Calculated properties

Formula  Symmetry  System  Theory  Remark  Result  measured
HfTi₃Si₄  Pmmm, #47  +3% (001) biaxial strain  r2SCAN meta-GGA  -  N(E) within ~0.2 eV of E_F 0.542 states/eV per atom; energy difference ΔE with respect to the unstrained lattice 14.79 meV per atom; mean in-plane normal stress in the tension-positive convention 4.807 GPa  -
BaPbZr₂O₆  Amm2, #38  -  DFT (PBE)  -  computed direct band gap 3.788 eV  -
Ge₅SiN₈  Pm, #6  -  DFT (PBE)  -  volume per atom 12.3 Å³ per atom  -
BiSbTe3  -  sheet  DFT (PBEsol)  -  conduction-band effective mass 0.09 m₀  -
ScSbSe₃  -  isolated sheet  PBEsol+SOC  -  conduction-band effective mass 0.20 m₀  -
Li6O2ClBr  P4/mmm  -  DFT (PBE)  doubtful  conduction-band effective mass 0.44 m₀  -
wolframite-type ScTaO₄  -  -  r2SCAN meta-GGA  -  volume per atom 11.7 Å³ per atom  -
Ta₃Nb₃Pb₂  R32, #155  +2.4% (0001) biaxial strain  PET-OMAD-S (machine-learned potential)  -  energy difference ΔE with respect to the unstrained lattice 7.113 meV per atom; mean in-plane normal stress in the tension-positive convention 2.517 GPa  -
TiWPtCu  P4mm, #99  -  RPBE  -  volume per atom 15.3 Å³ per atom  -
SrCd₃F₈  Pm-3m, #221  at 6 GPa  DFT (PBEsol)  -  frequency of the lowest Γ-point optical mode (negative values denote imaginary frequencies) 109.1 cm⁻¹; mean clamped-ion dielectric constant 2.709; orientationally averaged refractive index in the long-wavelength limit 1.646; optical anisotropy Δn (n_e − n_o) 0.000  -
MgPbPAs  R3m, #160  -  DFT (PBEsol)  -  E_form -0.02 eV atom⁻¹  -
Ni  Fm-3m  -  DFT-LDA  -  elastic constant C12 209.2 GPa; elastic constant C44 160.4 GPa; largest on-site spin moment 0.601 μ_B  C12 150.8 GPa (fcc, 0 K), C44 124 GPa (298 K), ordered moment 0.6 μB (for Ni, reduced to saturation at 0 K)
TiNbSi₄  Amm2, #38  ε_biax = -4.5% in the (001) plane, all other strains zero  DFT (PBE)  -  mean distance to the closest neighbouring atom 2.424 Å; shortest Si–X distance (X in the first shell) 2.356 Å; distance from silicon to the furthest atom in its first coordination sphere 2.746 Å  -
Zn2SSe  P3m1  -1.5% uniaxial strain along [0001]  DFT (PBE)  -  computed VBM–CBM gap 1.47 eV  -
SiO2  P213  -  DFT (PBE)  -  volume per atom 15.8 Å³ per atom  volume 15.29 Å³/atom (diffraction)
InGa₂AlO₆  Cm, #8  -  DFT (PBE)  -  volume per atom 11.6 Å³ per atom  -
ThP₂  P4/nmm, #129  constrained to the ThAs₂ lattice  r2SCAN+SOC  -  N(E) within ~0.2 eV of E_F 0.368 states/eV per atom  -
LuNi₂Ge₂  I4/mmm, #139  -  DFT (PBE)  -  volume per atom 15.9 Å³ per atom  -
MgAg₆Cl₈  Fm-3m, #225  -  GFN1-xTB (tight binding)  doubtful  hole eff. mass (directional harmonic avg.) 0.980 m₀  -
MgZnO₂  P3m1, #156  ε_biax = +2% in the (0001) plane, all other strains zero  rigid-ion Morse (force field)  -  energy difference ΔE with respect to the unstrained lattice 8.744 meV per atom; mean in-plane normal stress in the tension-positive convention 5.677 GPa  -
YAg₄In  F-43m, #216  -1% (001) biaxial strain  PET-MAD-S 1.6 (machine-learned potential)  -  volume per atom 19.9 Å³ per atom  -
MgCd₂S₂Se  P3m1, #156  ε_biax = -2.4% in the (11-20) plane, all other strains zero  MACE-MPA-0 (machine-learned potential)  -  energy difference ΔE with respect to the unstrained lattice 10.60 meV per atom; mean in-plane normal stress in the tension-positive convention -2.800 GPa  -
GeSb₂Se₂Te₂  R-3m, #166  -3% (0001) biaxial strain  r2SCAN meta-GGA  -  N(E) within ~0.2 eV of E_F 0.205 states/eV per atom; energy difference ΔE with respect to the unstrained lattice 10.21 meV per atom; mean in-plane normal stress in the tension-positive convention -1.820 GPa  -
In₂ZnO₄  R3m, #160  -  DFT (PBE)  -  E_form -1.47 eV atom⁻¹  -
ScZrIr4  F-43m  -  PET-OMat-S (machine-learned potential)  without LO-TO splitting  maximum zone-center phonon frequency (no LO-TO splitting) 249 cm⁻¹  -
epsilon-Ag₃Sn  -  +1.5% (010) biaxial strain  DFT (PBE)  doubtful  energy difference ΔE with respect to the unstrained lattice 3.188 meV per atom  -
Tl₂Al₂SO₃  R-3m, #166  -  DFT-LDA  -  volume per atom 18.9 Å³ per atom  -
SrPbZr2O6  I-42m  +3% biaxial strain in the (001) plane, other dimensions held  mBJ  -  computed direct band gap 4.291 eV  -
Mg₂CoO₃  Immm, #71  -  PBE+U  -  E_form -2.46 eV atom⁻¹  -
Pt₃Fe  R-3m, #166  -  DFT (PBEsol)  -  magnetic moment 0.89 Bohr magnetons per atom  Pt3Fe (disordered fcc, Fm-3m): saturation moment per atom 1 μB (disordered by cold working, low temperature)
tetragonal PtS  -  +1% (100) biaxial strain  DFT (PBEsol)  -  volume per atom 18.5 Å³ per atom  unstrained PtS (P42/mmc): volume 18.36 Å³/atom (diffraction)
FeCo₂CSn  P4/mmm, #123  -  revPBE  -  magnetic moment 0.51 Bohr magnetons per atom  -